Calculated properties

Q: What does DFT (LDA) give for B6N5As (P-62m)?
A: The cell volume per atom is 10.0 A^3/atom.

Task: estimate the PET-OMAD-S (machine-learned potential) result for Al10Co3PtRh (Pm).
Answer: cell volume per atom 15.5 A^3/atom

When unstrained NiO (Fm-3m) is measured, the volume is 9.08 Å³/atom (diffraction).
Q: What does PET-OMat-S (machine-learned potential) give for nickel monoxide (R-3m) (+1% biaxial strain in the (0001) plane)?
A: The cell volume per atom is 9.5 A^3/atom.

Task: estimate the DFT-PBE result for Ta2LiKO6 (R3).
Answer: cell volume per atom 12.9 A^3/atom

As measured, WSi2 (I4/mmm) has a volume of 13.48 Å³/atom (diffraction).
Q: What does DFT-PBEsol give for C40 tungsten disilicide?
A: The cell volume per atom is 13.4 A^3/atom.

Q: What does DFT-PBE give for FeCrZr (Amm2)?
A: The cell volume per atom is 14.6 A^3/atom.

Task: estimate the DFT-r2SCAN result for WMo3 (Cmmm) (-3% uniaxial strain along [010]).
Answer: cell volume per atom 15.6 A^3/atom

In experiments on LaScO3 (Pnma), the volume is 13.31 Å³/atom (diffraction).
Q: What does DFT-PBE give for LaScO3 (R3c)?
A: The cell volume per atom is 13.7 A^3/atom.

Task: estimate the DFT-PBEsol result for TaMoCSn (Pmm2).
Answer: cell volume per atom 17.6 A^3/atom

Task: estimate the DFT-r2SCAN result for BaSrTi2O6 (Amm2) (-1.2% biaxial strain in the (001) plane).
Answer: cell volume per atom 12.2 A^3/atom

Q: What does PET-OMat-S (machine-learned potential) give for Cu2Au3Pd2Si3 (P2/m)?
A: The cell volume per atom is 15.8 A^3/atom.

Task: estimate the CHGNet 0.3.0 (machine-learned potential) result for HgCd4Se5 (P3m1) (+1.2% biaxial strain in the (0001) plane).
Answer: cell volume per atom 30.4 A^3/atom

Experiment gives Ta (Im-3m) a volume of 18.01 Å³/atom (diffraction).
Q: What does DFT-PBE give for Ta (Im-3m)?
A: The cell volume per atom is 18.3 A^3/atom.

Q: What does EAM (force field) give for TiTa (Cmmm) (+2% biaxial strain in the (001) plane)?
A: The cell volume per atom is 18.3 A^3/atom.

Q: What does EAM (force field) give for AlMo6Ti (Pm-3) (+1.5% uniaxial strain along [111])?
A: The cell volume per atom is 16.5 A^3/atom.

Task: estimate the DFT-PBEsol result for Mg2SeS (P4/mmm).
Answer: cell volume per atom 18.8 A^3/atom